{"formula": "Ni5SnSe2", "sg": "I4/mmm", "xc": "r2SCAN", "calculated band gap [eV]": 0.00}
{"formula": "YAgS2", "sg": "C2/m", "xc": "HISS+SOC", "calculated band gap [eV]": 3.53}
{"formula": "Mo2 Nb3 W3", "sg": "Immm", "xc": "HSE12", "calculated band gap [eV]": 0.00}
{"formula": "Al2 Rb2 S1 Se3", "sg": "P1", "xc": "HSE06", "calculated band gap [eV]": 3.77}
{"formula": "NiAlP", "case": "(110) film, about 12 Å thick (on the ordered crystal's own axes), with Tl for the outermost Al", "xc": "HSE06", "calculated band gap [eV]": 0.00}
{"formula": "Sc3 Se2 Si1", "sg": "C2/c", "case": "(010) surface plane, 17.2 Å film", "xc": "HSE06", "calculated band gap [eV]": 0.00}
{"formula": "Ag2 Ba2 Ca3", "sg": "C2/m", "case": "(110) surface plane, 8.4 Å film", "xc": "rev-vdW-DF2", "calculated band gap [eV]": 0.00}
{"formula": "Al1 Au2 In1 Ti2", "sg": "Amm2", "xc": "WC", "calculated band gap [eV]": 0.00}
{"formula": "C3 Lu1 N1 Y7", "sg": "R3m", "xc": "HSE12s", "calculated band gap [eV]": 0.00}
{"formula": "Ba2YS3", "sg": "C2/m", "xc": "HSE06", "calculated band gap [eV]": 0.00}
{"formula": "Pt1 Se6 Sn1 Ti1", "sg": "P312", "xc": "HSE06", "calculated band gap [eV]": 0.82}
{"formula": "WN", "sg": "Cmcm", "xc": "HSE06", "calculated band gap [eV]": 0.00}
{"formula": "V1 W1", "case": "(001) film, about 9 Å thick ({110} on the underlying cubic axes), with Ti for the outermost V", "xc": "r2SCAN", "calculated band gap [eV]": 0.00}
{"formula": "Al1 Na1 Se2", "sg": "C2/m", "case": "(001) surface plane, 16.9 Å film", "xc": "HSE06", "calculated band gap [eV]": 3.63}
{"formula": "Ir2 P2 Y1", "sg": "P4/nmm", "xc": "HISS", "calculated band gap [eV]": 0.00}
{"formula": "HfCo2Al5", "sg": "I4/mmm", "case": "(100) surface, 9.8 Å film", "xc": "HSE06", "calculated band gap [eV]": 0.00}
{"formula": "Cd1 Pd5", "sg": "C2/m", "xc": "HSE06", "calculated band gap [eV]": 0.00}
{"formula": "In1 Mg2 N1", "case": "(11-20) film, about 8 Å thick (on the ordered crystal's own axes), with Tl for the outermost In", "xc": "HSE06", "calculated band gap [eV]": 0.00}
{"formula": "sodium carbide", "sg": "Immm", "case": "(010) surface plane, 16.2 Å film", "xc": "HSE12", "calculated band gap [eV]": 4.81}
{"formula": "SnF3", "sg": "Fm-3m", "xc": "HSE06", "calculated band gap [eV]": 4.23}
{"formula": "Cu1 Rh3 Ti2", "sg": "P-3m1", "case": "(10-10) surface plane, 11.1 Å film", "xc": "r2SCAN", "calculated band gap [eV]": 0.00}
{"formula": "Br6 K2 U1", "sg": "Fm-3m", "xc": "PBEsol+U+SOC", "calculated band gap [eV]": 2.54}
{"formula": "Fe2 O6 Sr1", "sg": "P-31m", "xc": "r2SCAN", "remark": "not the ground state", "calculated band gap [eV]": 0.98}
{"formula": "Bi1 Br1 O2 Sr1", "sg": "P2_1/m", "case": "(010) surface plane, 6.4 Å film", "xc": "HSE06", "remark": "doubtful: the cell's symmetry or starting geometry may have kept it from a lower structure", "calculated band gap [eV]": 4.26}
{"formula": "Ca3 Ge2 O8 Sr1", "sg": "Amm2", "xc": "r2SCAN", "calculated band gap [eV]": 3.76}
{"formula": "Co2 Sc7 Se2", "sg": "Imm2", "case": "(010) surface plane, 6.9 Å film", "xc": "HSE06", "calculated band gap [eV]": 0.00}
{"formula": "Fe7 Mn1", "sg": "I4/mmm", "xc": "HSE06", "calculated band gap [eV]": 0.00}
{"formula": "Fe1 Ir2 Ti3", "sg": "P4/mmm", "case": "(101) surface plane, 14.0 Å film", "xc": "TASK", "calculated band gap [eV]": 0.00}
{"formula": "potassium monoxide", "sg": "P4_2/mnm", "xc": "HSE06", "calculated band gap [eV]": 1.83}
{"formula": "Au1 Rh2 Y4", "sg": "R-3m", "case": "(10-11) surface plane, 12.4 Å film", "xc": "HSE06", "calculated band gap [eV]": 0.00}
{"formula": "ZrTiO4", "sg": "Pmc21", "expt.": "ZrTiO4 (alloy, Pbcn): band gap 3.65 eV (diffuse reflectance at room temperature)", "xc": "HSE06", "calculated band gap [eV]": 4.41}
{"formula": "CsRb2LaF6", "sg": "C2/m", "xc": "HSE06", "calculated band gap [eV]": 7.53}